Computed values

Compound	Space group	System	Method	Remark	CBM depth below vacuum [eV]	measured
α-cristobalite GeO2	P41212	(001) surface, 9.1 Å film	r2SCAN	-	5.92	-
wurtzite HgTe	P63mc	(10-10) surface, 8.0 Å film	HSE03	-	4.04	HgTe (F-43m): electron affinity 5.5 eV
antimony(III) selenide	Pnma, No. 62	sheet, 2 layers	PBE+D2	-	4.21	Sb2Se3 (Pnma): electron affinity 4.15 eV
tungsten molybdenum telluride WMoTe4	C2/m, No. 12	sheet, 1 layer	HSE06@PBE	-	3.27	-
indium gallium antimonide In2GaSb3	P3m1, No. 156	(11-20)-oriented surface, 6.8 Å film	AM05	-	4.21	-
SnPbSeTe	P4/nmm, No. 129	(100)-oriented surface, 8.8 Å film	LAK	-	3.63	-
lithium calcium orthosilicate	I-42m, No. 121	(100)-oriented surface, 10.0 Å film	PBEsol	-	2.93	-
In2GaSe2S	Cm	sheet, 1 layer	PBE+D3	doubtful	4.23	-
CaFI	P6_3/mmc, No. 194	(11-20)-oriented surface, 11.0 Å film	LDA	-	1.94	-
Sb4SSe5	-	sheet	HSE06	-	4.73	-
VGe2Sb	R3m, No. 160	(11-20)-oriented surface, 3.6 Å film	LDA	-	4.58	-
cadmium mercury zinc sulfide Cd2Hg2ZnS5	Imm2, No. 44	(100)-oriented surface, 6.1 Å film	revPBE+D3	-	4.07	-
beryllium zinc sulfide BeZn2S3	P3m1, No. 156	(11-20)-oriented surface, 7.3 Å film	HSE06@PBE	-	2.84	-
GaAl2PAs2	P3m1, No. 156	(11-20)-oriented surface, 4.0 Å film	rev-vdW-DF2	-	3.88	-
TiSeTe	-	sheet	HSEsol	doubtful	5.00	-
Bi3SbTe6	Cm	sheet, 3 layers	r2SCAN	doubtful	4.41	-
ZrTiO4	-	(100) film, about 8 Å thick, with Se for the outermost O	HSE06	-	3.96	-
3R-molybdenum(IV) telluride	R3m, No. 160	sheet, 3 layers	LDA	doubtful	4.09	MoTe2 (P63/mmc): electron affinity 4.14 eV (film, 5.6 nm, UPS valence edge combined with the Tauc gap)
In2S3	R-3c	(0001) surface, 8.8 Å film	PBEsol	-	5.08	-
Hf4PtS8Se2	Cm, No. 8	sheet, 1 layer	PBE+D3(BJ)	-	4.97	-
indium gallium phosphide InGa3P4	Cm, No. 8	(010)-oriented surface, 3.9 Å film	PBE+D3(BJ)	-	3.68	-
MoSeTe	P-3m1, No. 164	sheet, 1 layer	PBE+D3(BJ)	doubtful	4.10	-
SnGeSeTe	Pmc2_1, No. 26	sheet, 1 layer	r2SCAN	doubtful	3.28	-
Ga3AlAs4	P3m1	(11-20) surface, 10.0 Å film	HSE06+D3(BJ)	-	3.70	-
tantalum tungsten molybdenum nitride Ta2WMoN4	Cm, No. 8	(010)-oriented surface, 6.1 Å film	BLYP	-	3.20	-
Si3N4	-	(0001) film, about 7 Å thick, with P for the outermost N	HSE06@PBE	-	3.90	-
cadmium zinc oxide CdZnO2	Pmc2_1, No. 26	(010)-oriented surface, 6.1 Å film	PBE	-	4.89	-
Ga5As4Sb	Imm2	(100) surface, 4.1 Å film	PBE0@PBE	-	3.15	-
Pb3BiSb5Te12	-	sheet	PBEsol	-	4.36	-
In3Se2S	Cm, No. 8	sheet, 2 layers	optB88-vdW	doubtful	4.64	-
indium gallium selenide In5GaSe6	Cm, No. 8	sheet, 2 layers	HSE06@PBE	doubtful	4.27	-
rock-salt rubidium fluoride	-	(001)-oriented surface, 11.5 Å film	r2SCAN	-	0.36	-